First-principles data

fct CoPt
functional: HSE06
magnetization M: 1.23 μB/atom
measured: net moment 1.2 μB/atom